## YSc₂N₃ (yttrium scandium nitride) in I4/mmm
PET-OMat-S (machine-learned potential) results
lowest ω_opt(Γ) (< 0 if imaginary): 111.4 cm^-1

## Cd3SeTe2 in P3m1, at 6 GPa
HSE06@PBE results
calculated band gap: 1.22 eV

## BiSbS3, sheet, +1.5% biaxial strain in its plane
PET-MAD-S 1.6 (machine-learned potential) results
strain energy: 3.084 meV per atom
mean normal membrane stress (tension positive): 1.175 N/m

## Ga2AlN3 in P3m1, -3% uniaxial strain along [11-20], other dimensions held
HSE06@PBE results
calculated smallest direct gap: 3.742 eV
experiment: Ga2AlN3 (alloy, P63mc): band gap = 4.09 eV (film, photoluminescence peak)

## ZrTiN₂O in Cc
PBE results
electron band mass: 1.33 m0

## Mn₃InN (manganese indium nitride) in Pm3̄m
PBE results
remark: doubtful
electronic DOS g(EF): 0.994 states/eV per atom

## ZrS₂ (zirconium sulfide) in P2₁/c, +0.75% uniaxial strain along [001]
PBEsol results
cell volume per atom: 20.0 A^3/atom

## wurtzite ZnS
PBE results
cell volume per atom: 20.2 A^3/atom
experiment: volume = 19.81 Å³/atom (diffraction)

## Ti₃SSe₅ in P3m1
optB88-vdW results
cell volume per atom: 22.0 A^3/atom

## Ca₂AuAs (calcium gold arsenide) in Fm3̄m, -3% biaxial strain in the (110) plane
PBE results
remark: without LO-TO splitting
top zone-centre optical mode: 211 cm^-1

## In5GaNAs5 in Cm, +0.75% uniaxial strain along [001]
LDA results
strain energy: 0.271 meV per atom
uniaxial stress (+ tensile, − compressive): 0.468 GPa

## BeZnSe₂ (beryllium zinc selenide) in P3m1, +3% shear strain between [0001] and [11-20]
revPBE results
strain energy: 1.715 meV per atom
shearing stress: 0.857 GPa

## Co in Fm-3m
PW91 results
electronic density of states near the Fermi level (within about 0.2 eV): 1.146 states/eV per atom
mean Fermi speed: 3.742 10⁵ m/s
spin polarization around the Fermi energy: -73.91 %
largest on-site spin moment: 1.659 μB
experiment: Co (cubic close-packed (fcc), nanocrystalline, Fm-3m): ordered moment = 1.8 μB (film, 21.6 nm, for Co, 300 K, SQUID magnetometry)

## intermetallic W₂Ag in Fmmm
EAM (force field) results
remark: without LO-TO splitting
top zone-centre optical mode: 200 cm^-1

## In₂MoO₆ (indium molybdenum oxide) in P3̄1m
PBEsol results
calculated smallest direct gap: 2.080 eV

## Ge5Si7 in Cm, -0.5% biaxial strain in the (001) plane
GFN1-xTB (tight binding) results
calculated band gap: 0.24 eV